Simulation summary

Task: estimate the DFT (PBE) result for PbHgTe2 [R-3m] (remark: doubtful: it includes the strain energy of another functional's geometry).
Answer: formation energy per atom -0.16 eV atom⁻¹

Task: estimate the DFT (PBE) result for TaTiAl$_{10}$ intermetallic [P312, trigonal] (remark: doubtful: it includes the strain energy of another functional's geometry).
Answer: formation energy per atom -0.17 eV atom⁻¹

Task: estimate the DFT-LDA result for SnSi$_3$O$_8$ [Immm, orthorhombic] (remark: doubtful: it includes the strain energy of another functional's geometry).
Answer: formation energy per atom -2.74 eV atom⁻¹

Task: estimate the DFT (PBE) result for sulvanite-type Cu$_3$NbS$_4$.
Answer: formation energy per atom -0.63 eV atom⁻¹

Q: What does r2SCAN meta-GGA give for LaYCo4Cu4As4 [Pm] (remark: doubtful: it includes the strain energy of another functional's geometry)?
A: The formation energy per atom is -0.41 eV atom⁻¹.

Experimentally, AuIn2 (Fm-3m) has a formation enthalpy of -18 kcal/mol (298.15 K).
Task: estimate the SevenNet-0 (machine-learned potential) result for AuIn2 [R3m].
Answer: formation energy per atom -0.11 eV atom⁻¹

Q: What does PET-OMat-S (machine-learned potential) give for the lanthanum nickel silicide LaNi$_2$Si$_2$ [I4/mmm, tetragonal]?
A: The formation energy per atom is -0.78 eV atom⁻¹.

Q: What does PET-MAD-S 1.6 (machine-learned potential) give for the yttrium scandium nitride YSc$_4$N$_5$ [R-3m, rhombohedral]?
A: The formation energy per atom is -2.15 eV atom⁻¹.

Task: estimate the optB88-vdW result for W$_4$SeTe$_7$ [P3m1, trigonal] (remark: doubtful: it includes the strain energy of another functional's geometry).
Answer: formation energy per atom 0.00 eV atom⁻¹

As measured, MgO (Fm-3m) has a formation enthalpy of -601.7 kJ/mol, or -3.118 eV/atom (298 K, Kubaschewski thermochemical tables).
Task: estimate the revPBE result for wurtzite MgO.
Answer: formation energy per atom -2.48 eV atom⁻¹

Q: What does PET-OMat-S (machine-learned potential) give for Sn$_2$Ge$_3$Si$_3$ [Pm, monoclinic]?
A: The formation energy per atom is 0.11 eV atom⁻¹.

Q: What does PET-OMat-S (machine-learned potential) give for ReTe2 [R3m] (remark: doubtful: it includes the strain energy of another functional's geometry)?
A: The formation energy per atom is 0.17 eV atom⁻¹.